{"compound": "YBCO-124 (Ba2YCu4O8)", "method": "revTPSS", "V/N [Å^3/atom]": 13.3, "lab value": "volume 13.47 Å³/atom (diffraction)"}